First-principles data

CClF3 in Cmc21, No. 36, at 3 GPa / HSE06+D3 / calculated lowest direct bandgap 8.826 eV
Cs2YScTe4 in P-3m1, No. 164 / vdW-DF3-opt2 / calculated lowest direct bandgap 1.485 eV
MgHg3S4 in R3m / M06-SX / calculated lowest direct bandgap 1.097 eV
CaSb2O4 in I4/mmm, No. 139 / PBEsol / calculated lowest direct bandgap 1.268 eV
BiNbO4 in C2/c, No. 15 / HSE06 / calculated lowest direct bandgap 3.836 eV / optical transition energy (median) 7.549 eV [experiment: BiNbO4 (P-1): band gap 3.36 eV (powder, diffuse reflectance)]
TlBiCl6 in R-3m, No. 166 / GW (G0W0@HSE06) / calculated lowest direct bandgap 3.389 eV
Zr2SnS6 in P-3m1, -2.4% biaxial strain in the (0001) plane / r2SCAN+D3(BJ) / calculated lowest direct bandgap 1.747 eV
Xe in P63/mmc, No. 194, -3.6% biaxial strain in the (0001) plane, other dimensions held / HISS / calculated lowest direct bandgap 7.836 eV [experiment: unstrained Xe (Fm-3m): band gap 9.3 eV (exciton series limit in absorption and reflection)]
RaSrO4 in C2/m, No. 12, at 12 GPa / HSE06 / calculated lowest direct bandgap 4.295 eV
rock-salt ZnO in Fm-3m / HSEsol / calculated lowest direct bandgap 3.851 eV [experiment: ZnO (P63mc): band gap 3.44 eV (0 K)]
Ga2Te2ClBr in Cm, No. 8 / revM06 / calculated lowest direct bandgap 3.623 eV
CdI2-type SnSe2 / r2SCAN+D3(BJ) / calculated lowest direct bandgap 1.472 eV [experiment: smallest direct gap 1.62 eV (CdI2 type (C6), direct transition, optical absorption)]
PbMg2As2O8 in R-3, No. 148, on the lattice of BaMg2As2O8 / r2SCAN / calculated lowest direct bandgap 4.221 eV
Cd3ZnTe4 in P-43m, No. 215 / GW (G0W0@HSE06) / calculated lowest direct bandgap 2.031 eV
BaAl2ZrO6 in P4/mmm, No. 123 / r2SCAN / calculated lowest direct bandgap 2.540 eV
C6H18N8O6Se2 in P-1, No. 2 / r2SCAN+D3(BJ) / calculated lowest direct bandgap 2.948 eV